{"formula": "CaCl2", "sg": "Fm-3m, #225", "xc": "optB88-vdW", "volume per atom [Å³/atom]": 25.0, "measured": "CaCl2 (Pnnm): volume 28.09 Å³/atom (diffraction)"}